Ti3SeS5 in R3, at the lattice parameters of Zr3SeS5 by HSE06+D3(BJ) => calculated energy gap 0.86 eV
AgGaSe2 in R-3m by PBEsol (remark: without LO-TO splitting) => maximum zone-center phonon frequency (no LO-TO splitting) 196 cm-1; vs observed: AgGaSe2 (I-42d): highest zone-centre phonon = 252.1 cm⁻¹ (polarised infrared spectroscopy)